Calculated properties

Compound & Symmetry & Case & Theory & Remark & Result & lab value \\
\hline
thortveitite-type In$_{2}$Ge$_{2}$O$_{7}$ & - & +2.4% biaxial strain in the (010) plane & HSE06@PBE & - & calculated E$_{g}$ (direct) 3.281 eV & unstrained In2Ge2O7 (C2/m): band gap 4.43 eV \\
GeAs2S2Te2 & R-3m & - & r2SCAN+rVV10 & doubtful & D(E) averaged from about 0.2 eV below to about 0.2 eV above E$_{F}$ 0.083 states/eV per atom & - \\
Fe$_{2}$CoPd intermetallic & Cmmm & +1% biaxial strain in the (010) plane & PBEsol & - & average volume per atom 12.1 A^3/atom & - \\
Zn$_{2}$TiSiO$_{6}$ & P4/mmm & - & PBE & - & formation energy from the elements -1.76 eV per atom & - \\
RuIn$_{3}$ intermetallic & P4$_{2}$/mnm & +2.4% biaxial strain in the (001) plane & PBEsol & - & average volume per atom 22.3 A^3/atom & - \\
TlAgSe & P4/mmm & at 15 GPa & PW91 & - & calculated bandgap energy 0.00 eV & - \\
yttrium scandium aluminum oxide (YScAl$_{2}$O$_{6}$) & P-3m1 & - & HSE06 & - & calculated E$_{g}$ (direct) 5.990 eV & - \\
lithium silver bromide (Li$_{4}$AgBr$_{5}$) & I4/mmm & at 2 GPa & PBE & - & hole effective mass (harmonic mean over directions) 0.483 m0 & - \\
Ag$_{2}$Ni$_{3}$Sn$_{2}$ intermetallic & Cm & - & LAK & - & D(E) averaged from about 0.2 eV below to about 0.2 eV above E$_{F}$ 0.570 states/eV per atom & - \\
Pb2HfTiO6 & P4mm & +1% biaxial strain in the (001) plane & PBE & doubtful & CBM effective mass 1.06 m0 & - \\
Hf4C3N & Pm-3m & - & PBE & - & length of lattice vector a 4.619 Å; mass per unit volume 12.87 g/cm^3; average distance from each atom to its closest neighbor 2.310 Å; shortest center-to-vertex distance in the Hf coordination polyhedron 2.310 Å; longest Hf–X distance (X = first-shell neighbor) 2.310 Å & - \\
Mg$_{4}$S$_{2}$SeTe & R3m & - & PBE & - & CBM effective mass 0.23 m0 & - \\
TiPS$_{3}$ & R-3 & - & PBE+D3(BJ) & - & formation energy from the elements -0.82 eV per atom & - \\
V3Mn3Sn2 & Pm & at 5 GPa & AM05 & - & net magnetic moment μ 0.41 μB/atom & - \\
CaZrO2Se & P4/mmm & - & PBE & without LO-TO splitting & highest Γ-point phonon frequency 415 cm⁻¹ & - \\
indium scandium nitride (InSc$_{2}$N$_{3}$) & P-3m1 & on the lattice of YSc2N3 & PBE & - & polycrystalline shear modulus in the Voigt-Reuss-Hill approximation 93.42 GPa; Young's modulus E in the Hill approximation 232.3 GPa; C$_{11}$ 324.4 GPa; C$_{12}$ 82.56 GPa; C$_{13}$ 54.56 GPa & - \\
ScZnAlO4 & R3m & -1% biaxial strain in the (0001) plane & MACE-MPA-0 (machine-learned potential) & without LO-TO splitting & highest Γ-point phonon frequency 661 cm⁻¹ & - \\
CsCl-type CoSi & - & - & revPBE & - & net magnetic moment μ 0.31 μB/atom & - \\
CTa2 & P-3m1 & on the lattice of CV2 & PBEsol & without LO-TO splitting & highest Γ-point phonon frequency 885 cm⁻¹ & - \\
yttrium scandium antimonide (YScSb$_{4}$) & Amm2 & -1.2% biaxial strain in the (100) plane & PET-OMat-S (machine-learned potential) & - & average volume per atom 25.9 A^3/atom & - \\
Co$_{2}$CuAl$_{3}$ intermetallic & C2/m & - & PET-OMat-S (machine-learned potential) & - & formation energy from the elements -0.22 eV per atom & - \\
LuVHg intermetallic & I4mm & - & r²SCAN & not the ground state & net magnetic moment μ 1.33 μB/atom & - \\
In3AlO6 & R3 & - & MACE-MPA-0 (machine-learned potential) & - & C$_{44}$ 71.91 GPa & - \\
sodium ytterbium selenide (NaYbSe$_{2}$) & R-3m & -1% uniaxial strain along [1-100] & PBE & doubtful; 4f levels left out & calculated bandgap energy 1.88 eV & unstrained NaYbSe2 (R-3m): band gap 1.9 eV (optical absorption) \\